When B3 AlSb (+0.75% biaxial strain in the (110) plane) is calculated with r²SCAN, the cell volume per atom is 30 Å3/atom. Experiment gives unstrained AlSb (F-43m) a volume of 28.86 Å³/atom (diffraction).
When trigonal TiCsO6Cl in No. 149 is calculated with r²SCAN-L, the cell volume per atom is 16 Å3/atom.
When trigonal ZrSc2SrO6 in No. 164 is calculated with PET-OMat-S (machine-learned potential), the cell volume per atom is 14 Å3/atom.
We ran WC on rhombohedral SnAu2Ba in No. 166 and found that its cell volume per atom is 27 Å3/atom.
We ran PBEsol on tetragonal SnAuCa2 in No. 123 and found that its cell volume per atom is 25 Å3/atom.
When orthorhombic HfNb2C3 in No. 71 is calculated with r²SCAN, the cell volume per atom is 12 Å3/atom.
We ran r²SCAN on tetragonal AuPt2Mg3 in No. 123 (+1.5% biaxial strain in the (110) plane) and found that its cell volume per atom is 16 Å3/atom.
We ran HSE06+D3(BJ) on tetragonal Bi2Cu2O2SSe in No. 99 (+1.2% uniaxial strain along [001]) and found that its cell volume per atom is 16 Å3/atom.
We ran r²SCAN on cubic ZnMg3O4 in No. 215 and found that its cell volume per atom is 12 Å3/atom.
When rhombohedral IrKS2 in No. 160 is calculated with SOGGA11-X, the cell volume per atom is 20 Å3/atom.
We ran PET-OMAD-S (machine-learned potential) on monoclinic NaHClBr in No. 8 and found that its cell volume per atom is 26 Å3/atom.
When monoclinic AlIn3Sc2N6 in No. 12 is calculated with PBEsol, the cell volume per atom is 11 Å3/atom.